Computed values

Calculations on Zn2SSe in P3m1 with GGA-PBE yield a frequency of the lowest Γ-point optical mode (negative values denote imaginary frequencies) of 44.12 cm⁻¹, a direction-averaged optical dielectric constant of 6.567 and a n<sub>∞</sub> (orientational average) of 2.563.

Calculations on LuTaO<sub>4</sub> in P-4m2, No. 115 with GGA-PBE yield a frequency of the lowest Γ-point optical mode (negative values denote imaginary frequencies) of -159.6 cm⁻¹.

With PBE+D3, we obtain for CdI2-type MgBr<sub>2</sub> in P-3m1, No. 164 a frequency of the lowest Γ-point optical mode (negative values denote imaginary frequencies) of 92.07 cm⁻¹, a direction-averaged optical dielectric constant of 3.400, a n<sub>∞</sub> (orientational average) of 1.844 and an optical birefringence (extraordinary minus ordinary) of -0.104.

With WC, we obtain for a sheet of CdI2 (+2.25% biaxial strain in its plane) a frequency of the lowest Γ-point optical mode (negative values denote imaginary frequencies) of 54.08 cm⁻¹.

Calculations on Pb<sub>3</sub>Se<sub>2</sub>Te in P-3m1, No. 164 (+0.75% biaxial strain in the (0001) plane) with GGA-PBEsol yield a frequency of the lowest Γ-point optical mode (negative values denote imaginary frequencies) of 40.44 cm⁻¹.

With WC, we obtain for Pb<sub>2</sub>OS in R-3m, No. 166 a frequency of the lowest Γ-point optical mode (negative values denote imaginary frequencies) of 58.59 cm⁻¹.

Calculations on CdHgSe<sub>2</sub> in P3m1, No. 156 (+2.4% uniaxial strain along [1-100], other dimensions held) with GGA-PBE yield a frequency of the lowest Γ-point optical mode (negative values denote imaginary frequencies) of 28.86 cm⁻¹.

Calculations on cubic KTaO<sub>3</sub> with DFT-LDA yield a frequency of the lowest Γ-point optical mode (negative values denote imaginary frequencies) of 114.8 cm⁻¹, a direction-averaged optical dielectric constant of 5.471, a n<sub>∞</sub> (orientational average) of 2.339 and an optical birefringence (extraordinary minus ordinary) of 0.000. Experimentally, it has an electronic permittivity of 4.3 (single crystal, infrared reflectivity) and a refractive index of 2.2256 (single crystal, at 633 nm, refractive index at 1539 nm).